PBE predicts that cubic double perovskite barium yttrium ruthenate has a largest atomic magnetic moment of 1.45 Bohr magnetons, a magnetization of 0.00 T and a ferromagnetic stabilization energy relative to the lowest competing magnetic order of -80 meV per magnetic atom. As measured, it has an ordered moment of 2.56 μB (for Ru, at 5 K, by neutron diffraction, on a powder).
the RPA on formation and cohesion (on PBEsol's orbitals) gives LiBaAs (P6₃/mmc) a RPA-calculated E_form of -1.15 eV/atom and an E_coh (RPA) of 3.17 eV/atom.
PBE predicts that Li3CrSb2 (I-42d) has a largest atomic magnetic moment of 3.16 Bohr magnetons, a magnetization of 0.26 T, an absolute spin polarisation at the Fermi level of 100 % and a ferromagnetic stabilization energy relative to the lowest competing magnetic order of 87 meV per magnetic atom.
r2SCAN predicts that Hf3Zr2CoSn3 (P63/mcm) has a calculated bandgap of 0.00 eV.
HSE06 predicts that Re₃Se₃SBr (P-1) has a calculated bandgap of 1.56 eV.
r²SCAN linear response, Monte Carlo predicts that CsCoScSe3 (Cmcm) (transition: Néel) has a Néel temperature from linear-response theory of 104 K.
r²SCAN+U predicts that Zn7Mn2O9 (Cm) has an enthalpy of formation of -1.75 eV/atom.
r2SCAN gives Hf₃CoOs₃Si₂ (P-62m) a cell volume per atom of 15.5 Å^3/atom.
r2SCAN predicts that Cs2PbI2Cl2 (I4/mmm) has a cell volume per atom of 44.5 Å^3/atom.
r2SCAN gives LuScNi₂Sn (Pmmn) a cell volume per atom of 17.9 Å^3/atom.
PBE gives TiCuAs₂ (P4/nmm) a cell volume per atom of 15.8 Å^3/atom.
PBE predicts that BaB₂Se₄ (P4/nbm) has a ρ_calc of 4.46 g/cm^3 and a cohesive energy of the solid of 4.28 eV/atom.
r²SCAN+rVV10 gives UPdSb (P6₃mc) a cell volume per atom of 23.1 Å^3/atom.
r²SCAN+rVV10 predicts that KPO3 (Cmc21) has an enthalpy of formation of -2.47 eV/atom. Experiment gives KPO3 (monoclinic, P21/c) a formation enthalpy of -1246 kJ/mol, or -2.583 eV/atom.
r2SCAN predicts that LiRh2Al3 (P-3m1) has an enthalpy of formation of -0.88 eV/atom.
r2SCAN predicts that MnNi₂Be₂ (P4mm) has a cell volume per atom of 9.7 Å^3/atom.